{"compound": "SrGaSnH", "space_group": "P3m1", "method": "r²SCAN+rVV10", "K0 [GPa]": 46}
{"compound": "Ta3S4", "space_group": "P63/m", "method": "r²SCAN+rVV10", "modulus of rigidity (G) [GPa]": 59, "E [GPa]": 149}
{"compound": "Sr2La2O5", "space_group": "Cmce", "method": "r²SCAN, of the electrons alone, at long wavelengths", "birefringence magnitude": 0.074, "refractive index (RI)": 2.056}
{"compound": "(110)-oriented MnGe surface", "space_group": "P213", "method": "RPBE", "energy of oxygen adsorption with the revised Perdew–Burke–Ernzerhof (RPBE) functional [eV]": 0.045}
{"compound": "SrCoGe3", "space_group": "I4mm", "method": "r²SCAN+rVV10", "K0 [GPa]": 91}
{"compound": "zincblende BeSe", "space_group": "F-43m", "method": "a fit to the RPA's screening (on r²SCAN's bands)", "screening wave vector [Å⁻¹]": 1.27}
{"compound": "SbSe2", "space_group": "C2/m", "method": "RPA on RPBE's orbitals, for r²SCAN+rVV10's lowest face", "surface energy γ (RPA) [J/m2]": 0.20}
{"compound": "(110)-oriented Ca2Si5N8 surface", "space_group": "Cc", "method": "r²SCAN", "remark": "may be polar", "surface energy γ [J/m2]": 2.24}
{"compound": "Zn2SiSe4", "space_group": "I-4", "method": "an optimally tuned hybrid (PBE-based, with a spin-orbit correction)", "min. direct gap minus Eg (optimally tuned hybrid DFT) [eV]": 0.00}
{"compound": "MgZr3N", "space_group": "Pm-3m", "method": "r²SCAN", "E_surf for the lowest-energy termination of the most easily formed face [J/m2]": 1.31, "electron work function for the energetically most favorable surface orientation and termination [eV]": 2.90}
{"compound": "BaRhGe3", "space_group": "I4mm", "method": "r²SCAN", "modulus of rigidity (G) [GPa]": 42, "E [GPa]": 109}
{"compound": "CaAl2Ge2", "space_group": "P-3m1", "method": "r²SCAN", "K0 [GPa]": 64}
{"compound": "sudovikovite (PtSe2)", "system": "(0001)-oriented surface", "method": "r²SCAN+rVV10", "surface energy γ [J/m2]": 0.20}
{"compound": "(310)-oriented Mn3InC surface", "space_group": "Pm-3m", "method": "r²SCAN", "surface energy γ [J/m2]": 1.60}
{"compound": "Ge4Se3S", "space_group": "Pmn21", "method": "r²SCAN+rVV10", "net magnetization [μB/atom]": 0.00}
{"compound": "(010)-oriented Ti3CSb surface", "space_group": "Cmcm", "method": "r²SCAN", "remark": "on the first side of (010), with the saddle 0.26 eV below the gas", "kinetic barrier to dissociative adsorption of H2 gas with the r2SCAN meta-GGA [eV]": 0}
{"compound": "LaMg3Mn2O8", "space_group": "Amm2", "method": "r²SCAN", "remark": "the magnetic order is undecided", "net magnetization [μB/atom]": 0.50}
{"compound": "SrCa3Sn4O12", "space_group": "Pm", "method": "a hybrid's calculation of manganese's light (HSE06 ΔSCF on r²SCAN+U's structure, scaled to measurement)", "emission energy Eem of Mn²⁺ [eV]": 2.034}
{"compound": "Sn3SiO5", "space_group": "P21", "method": "HSE06", "volume per atom [Å^3/atom]": 16.3}
{"compound": "cuprite Cu2O", "expt.": "band gap 2.17 eV (cubic, 298 K)", "method": "HSE06", "calculated direct gap Eg^dir [eV]": 2.03}
{"compound": "Tm2Pd3In", "space_group": "P-3m1", "method": "r²SCAN", "K0 [GPa]": 113}
{"compound": "Pt6Si5", "space_group": "P21/m", "method": "r²SCAN+rVV10", "K0 [GPa]": 205}
{"compound": "FeNiSi", "space_group": "Pnma", "method": "r²SCAN", "ρ_calc [g/cm^3]": 6.94, "decomposition energy (negative if stable) [meV atom⁻¹]": 31, "cohesion energy [eV per atom]": 5.01, "D(EF) [per eV per atom]": 0.33}
{"compound": "(10-11)-oriented BaSr2In6O12 surface", "space_group": "P-6", "method": "r²SCAN", "surface energy γ [J/m2]": 1.30}
{"compound": "HfRh6Al5", "space_group": "Cmmm", "method": "r²SCAN", "volume per atom [Å^3/atom]": 13.9}
{"compound": "(113)-oriented LaCo5P3 surface", "space_group": "Cmcm", "method": "r²SCAN", "energy of hydrogen adsorption with the regularized-restored SCAN (r²SCAN) functional [eV]": -0.70, "adsorption energy of CH3 calculated with the r²SCAN functional [eV]": -0.19, "r²SCAN adsorption energy difference ΔE_H − ΔE_CH3 [eV]": -0.51}
{"compound": "PbZrO4", "space_group": "P2/c", "method": "r²SCAN", "self-trapped hole (STH) binding energy [eV]": 0.498, "depth of the in-gap state of the self-trapped hole [eV]": 1.43}
{"compound": "Ba3TaAs3O", "space_group": "Pnma", "system": "Ge on Ta's site", "method": "r²SCAN+rVV10, against HSE06's band edges", "acceptor ionization energy ΔEA from the valence band edge [eV]": 0.39, "ionization energy of the deepest defect level, measured from the nearer band edge [eV]": 0.39}
{"compound": "pyrochlore-type La2Zr2O7", "expt.": "formation enthalpy -4102 kJ/mol, or -3.865 eV/atom (powder, 298 K, high-temperature oxide melt drop solution calorimetry)", "method": "r²SCAN+rVV10", "E_f [eV per atom]": -3.87}
{"compound": "(302)-oriented Ti5Si4 surface", "space_group": "P41212", "method": "PBEsol", "surface energy γ [J/m2]": 2.28}
{"compound": "BiGe4Te5", "space_group": "Immm", "method": "r²SCAN+rVV10", "E_f [eV per atom]": 0.00}
{"compound": "Hf2Ni", "space_group": "C2/m", "method": "r²SCAN", "ρ_calc [g/cm^3]": 12.68, "decomposition energy (negative if stable) [meV atom⁻¹]": 28, "cohesion energy [eV per atom]": 6.10, "D(EF) [per eV per atom]": 0.86}